First-principles data

- Pd₄Si (I4/m): DFT (r2SCAN) calculated band gap 0.0 eV
- SrGe4O9 (C2): DD-r2SCANH with spin-orbit coupling calculated band gap 6.7 eV
- AsCuGeS (R3m): hybrid DFT (HSE06) calculated band gap 0.4 eV
- double perovskite Ba₂O₆SbY (Fm3̄m): hybrid DFT (HSE06) calculated band gap 5.8 eV
- AsLiSr (Pnma): DFT (r2SCAN) calculated band gap 1.5 eV
- B₃BaLiS₆ (Cc): hybrid DFT (HSE06) calculated band gap 3.8 eV
- In₂O₅Ti (Pnma): DFT (r2SCAN) calculated band gap 2.8 eV
- GaAlI4 (Pnna): G0W0 with spin-orbit coupling calculated band gap 5.2 eV
- Cu₂MgSiTe₄ (I4̄2m): TASK calculated band gap 1.5 eV
- Nb₃S₃Se (P2₁/m): r2SCAN+rVV10 calculated band gap 0.0 eV
- cubic AlLaO₃: r2SCANh calculated band gap 4.8 eV; vs measured: AlLaO3 (R-3c): band gap 5.6 eV (single crystal, optical measurement)
- P₃RbZn₄ (P4/mmm): hybrid DFT (HSE06) calculated band gap 0.9 eV
- N₃SrTc (C2/c): G0W0 with spin-orbit coupling calculated band gap 2.8 eV
- GeO₈Ti₃ (P2/m): DD-RSH-CAM with spin-orbit coupling calculated band gap 4.0 eV
- MgP₂Zn₂ (P3̄m1): an optimally tuned hybrid with spin-orbit coupling calculated band gap 1.2 eV
- H₆Na₂O₆Pt (R3̄): r2SCAN+rVV10 calculated band gap 3.0 eV
- Ca₂Hf₇O₁₆ (R3̄): an optimally tuned hybrid with spin-orbit coupling calculated band gap 6.8 eV
- Ba₄Nb₂O₉ (P6₃/m): r2SCANh calculated band gap 5.0 eV
- CHf₂N (R3̄m): optB86b-vdW calculated band gap 0.0 eV
- LuTe₂Tl (R3̄m): G0W0 with spin-orbit coupling calculated band gap 1.2 eV
- As₂GeK₂ (Ibam): G0W0 with spin-orbit coupling calculated band gap 2.0 eV
- CaO₆SiTe (P312): hybrid DFT (HSE06) calculated band gap 5.6 eV
- N₂S₃Sm₄ (C2/m): hybrid DFT (HSE06) (remark: 4f levels left out) calculated band gap 2.1 eV
- γ-CsPbI3 (Pnma): hybrid DFT (HSE06) calculated band gap 2.3 eV